According to PBEsol, a neutral Ir-on-Yb antisite in YbIr2 in Fd-3m (24-atom cell, Ir-rich) has a formation energy of 2.31 eV.
According to PBEsol, a (001)-oriented Ni8Al surface in I4/mmm (5.2 Å film) has a mean distance to the nearest neighbour of 2.420 Å, a distance between the film's outermost nuclei of 3.553 Å and a shortest distance between two atoms of 2.407 Å.
According to TM, a (11-20)-oriented ordered Ba0.5Sr0.5Te surface in R3m (9.4 Å film) has an electron affinity of 2.42 eV.
According to r2SCAN, bismuth on the arsenic site (BiAs) in CuAsTe3 in P2_1 (1 in 8) has a substitution energy of -0.70 eV.
According to r2SCAN+rVV10, the (001) surface of CaNiIn2 in Cmcm (3.8 Å film) (remark: doubtful: it includes the strain energy of another functional's geometry) has a surface energy of 1.31 J/m2.
According to r2SCAN, vanadium on the germanium site in A15 Nb3Ge (1 in 8) has a substitution energy of 0.74 eV.
At the TASK level, kesterite Cu2ZnGeS4 in I-4 shows a theoretical widest gap near the Fermi level of 1.434 eV and a theoretical gap between filled and empty levels of 1.434 eV. As measured, it has a band gap of 2.11 eV (10 K, optical transmission).
According to HSE06, a (010)-oriented Cs2TeO2F4 surface in C2/m (9.4 Å film) has a theoretical smallest direct gap of 5.054 eV.